First-principles data

* Pt2Nd [Fd-3m, #227]: PBE formation energy -1.0 eV/atom [lab value: formation enthalpy = -293.8 kJ/mol (powder, direct synthesis calorimetry)]
* IrNb [P4/mmm, #123]: r2SCANh bulk modulus 286 GPa [lab value: bulk modulus = 301 GPa (CuAu type)]
* Li2MoO6Te [P21/c, #14]: HSE06+D3 formation energy -1.8 eV/atom
* paraelectric antimony sulfide iodide, on the r2SCAN+rVV10 structure: LAK theoretical least direct gap 2.18 eV [lab value: smallest direct gap = 1.88 eV (paraelectric, along c, 298 K, E parallel to c, absorption edge)]
* beta-digallium triselenide: revPBE lattice constant a 6.913 Å, lattice constant b 12.233 Å, lattice constant c 6.844 Å, cell angle β 108.36 degrees [lab value: a = 6.661, b = 11.652, c = 6.649 Å (X-ray powder diffraction, on the paper's own axes)]
* cubic Hf3N4 [I-43d]: rVV10 isotropic shear modulus 108 GPa, isotropic Young's modulus 276 GPa, isotropic Poisson's ratio 0.272, elastic constant C11 371 GPa, elastic constant C12 117 GPa, elastic constant C13 117 GPa
* Cu3N [Pm-3m]: PBE+D3 volume 14 Å³/atom [lab value: volume = 13.87 Å³/atom (diffraction)]
* phenacite-type dilithium molybdate: r2SCAN0 formation energy -2.3 eV/atom [lab value: formation enthalpy = -363.36 kcal/mol (298 K)]
* Na2SiO3 [Cmc21]: MS2 formation energy -2.4 eV/atom [lab value: formation enthalpy = -1518.8 kJ/mol (298 K)]
* praseodymium orthoaluminate [R-3c, #167]: AM05 elastic constant C33 386 GPa, elastic constant C44 124 GPa, elastic constant C66 107 GPa
* In2Na2GeSe6 [Cc, #9]: r2SCAN+rVV10 cohesive energy 3.35 eV per atom
* dipotassium telluride [Fm-3m, #225], on the r2SCAN+rVV10 structure: HSE06 theoretical band gap 3.0 eV
* TaCl3 [C2/m]: r2SCAN formation energy -1.4 eV/atom [lab value: TaCl3 (phase not stated): formation enthalpy = -553.12 kJ/mol (298 K)]
* rock-salt rubidium fluoride: revTPSS elastic constant C33 49.5 GPa, elastic constant C44 11.1 GPa, elastic constant C66 11.1 GPa [lab value: C44 = 9.25 GPa (NaCl structure, single crystal, 298 K, adiabatic, ultrasonic)]
* Cs2AgBiBr6 [Fm-3m], on the r2SCAN+rVV10 structure: B3LYP theoretical band gap 2.4 eV [lab value: band gap = 2.19 eV (double perovskite, earlier high-pressure experiment)]
* CaC2-type lutetium dicarbide: r2SCAN volume 13 Å³/atom
* zinc-blende ZnSe [F-43m, #216]: PBEsol lattice constant a 5.639 Å [lab value: a = 5.67 Å (298 K)]
* VMgLiO4 [Cmcm, #63]: HSE06 lattice constant a 5.630 Å, lattice constant b 8.567 Å, lattice constant c 6.213 Å [lab value: a = 5.628, b = 8.612, c = 6.238 Å (293 K, diffraction, on the paper's own axes)]
* tetraboron carbide [Cm, #8]: r2SCAN+D3 (remark: of the electrons alone, at long wavelengths) refractive index 2.60, birefringence 0.0382 [lab value: B4C (R-3m): refractive index = 3.19 (at 18500 nm)]
* vacancy-ordered double perovskite rubidium hexabromotellurate(IV) [Fm-3m, #225]: r2SCAN lattice constant a 10.874 Å [lab value: a = 10.774 Å (synchrotron powder X-ray diffraction)]
* wurtzite gallium(III) nitride [P63mc, #186]: rVV10 elastic constant C33 348 GPa, elastic constant C44 87.4 GPa, elastic constant C66 104 GPa [lab value: C33 = 398 GPa (wurtzite), C44 = 101 GPa (wurtzite), C66 = 123 GPa]
* EuKGeS4 [P21, #4]: HSEsol (remark: without LO-TO splitting) highest zone-center phonon 430 cm-1
* zinc antimonate [P42/mnm, #136]: LDA formation energy -1.7 eV/atom
* vanadyl molybdate [P4/n, #85]: SCAN lattice constant a 6.574 Å, lattice constant c 4.258 Å [lab value: a = 6.608, c = 4.265 Å]
* C14 Fe2Ta: revPBE formation energy -0.2 eV/atom [lab value: formation enthalpy = -57.8 kJ/mol]
* Zn3P2S8 [P-4n2, #118]: rVV10 volume 22 Å³/atom [lab value: volume = 21.31 Å³/atom (diffraction)]
* spinel zinc chromite, on the r2SCAN+U structure: r2SCAN0 theoretical band gap 6.1 eV
* B2 RuHf: HSEsol formation energy -1.0 eV/atom [lab value: formation enthalpy = -184 kJ/mol (by calorimetry)]
* hcp zinc metal [P63/mmc, #194]: PBE, Reuss's bound, as under hydrostatic pressure bulk modulus 57 GPa [lab value: bulk modulus = 61.459 GPa (isothermal)]
* L12 Fe3Pt [Pm-3m]: vdW-DF-cx lattice constant a 3.689 Å [lab value: a = 3.727 Å]
* orthorhombic BaBr2 [Pnma]: vdW-DF3-opt2 volume 33 Å³/atom [lab value: volume = 33.90 Å³/atom (diffraction)]
* blythite (Mn5Si3O12): revPBE volume 11 Å³/atom [lab value: volume = 10.40 Å³/atom (diffraction)]